Within DFT-r2SCAN, Mn2ZnGe (I4/mmm) is found to have an average volume per atom of 14.1 Å³/atom.
Within DFT-r2SCAN, quadruple perovskite BiCu3Mn4O12 is found to have a ρ_calc of 6.99 g/cm³, a cohesive energy per atom of 4.61 eV atom⁻¹ and a total DOS at the Fermi energy of 0.20 per eV per atom.
Si4BiAs5 (P-3m1) was studied in DFT-r2SCAN, where its formation energy from the elements equals -0.05 eV atom⁻¹.
Sr2MnWO6 (R-3) was studied in r2SCAN+U, where its highest magnetic moment on any atom equals 0.91 μ_B and its magnetization equals 0.09 T. Experimentally, Sr2MnWO6 (P21/c) has an ordered moment of 4.54 μB (for Mn, 2.4 K, neutron powder diffraction).
Co3As2O6 (I-43m) (gap: HSE06, wavelength: 589, thickness: 500) was studied in r2SCAN+U with independent particles and HSE06's gap, at long wavelengths, where its n(0) (IPA) equals 1.88 and its independent-particle birefringence Δn in the long-wavelength limit equals 0.002.
Within DFT-r2SCAN, NaGaH3 (P-3) is found to have a ρ_calc of 2.15 g/cm³ and a cohesive energy per atom of 2.32 eV atom⁻¹.
K2BaSnI6 (R3) was studied in DFT-r2SCAN, where its formation energy from the elements equals -1.44 eV atom⁻¹.
LiCaVO4 (I212121) (gap: own, wavelength: 589, thickness: 500) was studied in r2SCAN+U with independent particles and r2SCAN+U's gap, at 589 nm, where its index of refraction at λ = 589 nm (if hν is below the direct bandgap) equals 2.11 and its birefringence at 589 nm (if below the direct band gap) equals 0.097.
Within vdW-DF-cx, K3Ba2CaBi3 (Imm2) is found to have an average volume per atom of 44.8 Å³/atom.
Within r2SCAN0, hafnon (hafnium silicate) is found to have an average volume per atom of 10.6 Å³/atom. In experiments on it, the volume is 10.73 Å³/atom (diffraction).
lithium metaborate (LiBO2) (R32) was studied in DFT-HSE06, where its calculated direct gap E_g^dir equals 6.62 eV. When LiBO2 (P21/c) is measured, the optical gap is 7.56 eV (vacuum-UV transmission cutoff).
Ra2CdWO6 (P-3m1) was studied in r2SCANh, where its magnetic moment equals 0.00 μB/atom.
TaW2Re (Pnma) was studied in DFT-PBE, where its calculated VBM–CBM gap equals 0.00 eV.
Na2CdH4 (Fddd) was studied in DFT-PBE, where its magnetic moment equals 0.00 μB/atom.
Ge2SeS (Pm) was studied in r2SCAN+D4, where its ρ_calc equals 4.60 g/cm³ and its energy relative to competing phases equals 43 meV atom⁻¹.
PbHgF6 (R-3) was studied in DFT-PBEsol, where its formation energy from the elements equals -1.71 eV atom⁻¹.
Th2BrCl7 (Imm2) was studied in r2SCAN+rVV10, where its ρ_calc equals 3.68 g/cm³, its energy relative to competing phases equals 264 meV atom⁻¹ and its cohesive energy per atom equals 4.59 eV atom⁻¹.
Within DFT-HSE06, potassium metatitanate (K2TiO3) (Cmcm) is found to have an average volume per atom of 16.0 Å³/atom.
scandium aluminate (ScAlO3) (R-3c) was studied in DFT-PBE, where its ρ_calc equals 4.11 g/cm³, its energy relative to competing phases equals 116 meV atom⁻¹ and its cohesive energy per atom equals 6.53 eV atom⁻¹. In the lab, ScAlO3 (perovskite, Pnma) shows a density of 4.28 g/cm³.
Within DFT-PBEsol, Zr2Nb2Cu3 (P6/mmm) is found to have a ρ_calc of 8.32 g/cm³ and a total DOS at the Fermi energy of 0.98 per eV per atom.
ZnMnTi2O6 (R3) was studied in r2SCAN+U, where its average volume per atom equals 10.6 Å³/atom.
β-germanium nitride (P6_3/m) was studied in DFT-HSE06, where its calculated VBM–CBM gap equals 3.74 eV.
CsMn2P2 (I4/mmm) was studied in DFT-PBE, where its highest magnetic moment on any atom equals 1.76 μ_B, its magnetization equals 0.39 T, its spin polarization ratio at the Fermi energy (absolute value) equals 67 % and its energy of the lowest non-ferromagnetic order relative to the ferromagnetic state equals 0.0 meV per magnetic atom. When CsMn2P2 (I4/mmm) is measured, the ordered moment is 2.94 μB (for Mn, 3.5 K, neutron powder diffraction).
Pd2ZrGa (P6_3/mmc) was studied in DFT-PBE, where its rigidity modulus equals 45.1 GPa and its modulus of elasticity equals 123 GPa.
Within DFT-r2SCAN, beryllium carbonate (BeCO3) (Pma2) is found to have an electronic contribution to the dielectric constant from r2SCAN of 2.39.
Within r2SCAN+D4, P2Br7Cl11 (P1) is found to have a calculated direct gap E_g^dir of 2.32 eV.
Within revPBE+D3, cyanogen chloride (CNCl) (Pmmn) is found to have a calculated direct gap E_g^dir of 5.84 eV.
Within DFT-HSE06, Li2HfS3 (C2/m) is found to have a calculated direct gap E_g^dir of 2.59 eV.
KB3H3 (Fm-3m) was studied in DFT-PBE, where its calculated direct gap E_g^dir equals 5.02 eV.
LiCu3O2 (Ibam) was studied in DFT-HSE06, where its calculated VBM–CBM gap equals 1.89 eV.
barium ytterbium niobate (Ba2YbNbO6) (Fm-3m) was studied in DFT-r2SCAN, where its ρ_calc equals 7.13 g/cm³, its energy relative to competing phases equals -76 meV atom⁻¹ and its cohesive energy per atom equals 6.26 eV atom⁻¹.
sodium cuprate(III) (NaCuO2) (Fd-3m) was studied in DFT-r2SCAN, where its average volume per atom equals 9.9 Å³/atom. In the lab, NaCuO2 (C2/m) shows a volume of 11.45 Å³/atom (diffraction).